Computed values

compound  method  volume [Å^3/atom]  measured
B3 MgO  SCAN  11.8  MgO (Fm-3m): volume = 9.33 Å³/atom (298 K, diffraction)